First-principles data

| crystal | space group | case | theory | ionization potential [eV] | lab value |
|---|---|---|---|---|---|
| orthorhombic GeS | Pnma | (100) surface | r2SCAN+rVV10 | 5.1 | GeS (orthorhombic (GeS-type, Pnma)): ionisation energy = 5.7 eV (photoemission) |
| Sr2GeS4 | P21/m | (10-1) surface | DFT (r2SCAN) | 4.6 | - |
| (001) tetragonal tristrontium aluminate surface | #139 | - | DFT (r2SCAN) | 3.7 | - |
| (001) anti-K2NiF4-type Ca4Sb2O surface | - | - | r2SCAN+rVV10 | 3.8 | - |